Computed values

DFT (PBE) run on Hf₅CN₄(1 1 0) in I4/m, 15.3 Å thick finished: computed bandgap = 0.00 eV
DFT (PBE) run on ordered Hf₀.₅Ti₀.₅O₂, film, in (100) orientation,, approximately 12 Å thick, indexed in the unit cell of the ordered structure finished: computed bandgap = 3.49 eV
DFT (PBE) run on Hf₃WO₈(1 0 0) in Cmmm, 3.4 Å thick finished: computed bandgap = 0.00 eV
GW (G0W0 from PBE) run on ScBiAl₂O₆ in R3 finished: computed bandgap = 4.36 eV
HSE06@PBE run on GaAlB₂N₄(0 1 0) in Cm, 7.1 Å thick finished: computed bandgap = 3.35 eV
AM05 run on Au₂Ni₃Sn₂ in C2/m finished: computed bandgap = 0.00 eV
DFT (PBEsol) run on MgNi₂P(1 0 0) in Pnma, 6.4 Å thick finished: computed bandgap = 0.00 eV
HSE06@PBE run on Na2LiN3C3O3 in Cm finished: computed bandgap = 5.92 eV
r2SCAN meta-GGA run on SiO2 in I-4 finished: computed bandgap = 6.31 eV [lab value: SiO2 (quartz, P3121): band gap 9.0 eV (approximate)]
PBE0@PBE run on SnSSe in C2/m, freestanding sheet, N = 3 layers finished: computed bandgap = 2.33 eV [lab value: SnSSe (alloy, P-3m1): band gap 1.59 eV (nanostructure, diffuse reflectance)]
PBE0@PBE run on Ta₂O₅(0 1 0) in Cmmm, 13.0 Å thick finished: computed bandgap = 3.45 eV [lab value: bulk Ta2O5 (Amm2): band gap 4.0 eV (powder, diffuse reflectance)]
HSE06@PBE run on GeSb₂Te₄, freestanding sheet finished: computed bandgap = 1.10 eV